{"compound": "δ-MoC", "system": "fixed NbC cell", "method": "DFT (r2SCAN)", "magnetic moment per atom [μB per atom]": 0.00}
{"compound": "TiHf2NbO8", "space_group": "Pmmm", "system": "under biaxial strain of +2.4% in the (100) plane", "method": "DFT (LDA)", "remark": "doubtful: the smearing may have much effect on the result", "magnetic moment per atom [μB per atom]": 0.00}
{"compound": "Sr2CrGeO6", "space_group": "Fm-3m", "method": "r2SCAN+rVV10", "magnetic moment per atom [μB per atom]": 0.20}
{"compound": "FePtNi2", "space_group": "Pmm2", "system": "ε_[100] = +1.5%, uniaxial", "method": "LAK", "magnetic moment per atom [μB per atom]": 1.33}
{"compound": "Mn5CdS", "space_group": "P4/mmm", "method": "DFT (r2SCAN)", "magnetic moment per atom [μB per atom]": 0.00}
{"compound": "YRu3SnSi", "space_group": "P-6m2", "system": "under biaxial strain of +3.6% in the (0001) plane", "method": "RPBE", "magnetic moment per atom [μB per atom]": 0.08}
{"compound": "CuFe", "space_group": "P-6m2", "method": "DFT (PBE)", "magnetic moment per atom [μB per atom]": 1.16, "observed": "CuFe (alloy, Fm-3m): saturation moment per atom 1.162 μB (0 K, saturation magnetization)"}
{"compound": "antiperovskite Gd3AlC", "system": "+1% equibiaxial strain in (001), other strain components zero", "method": "revPBE", "magnetic moment per atom [μB per atom]": 4.27}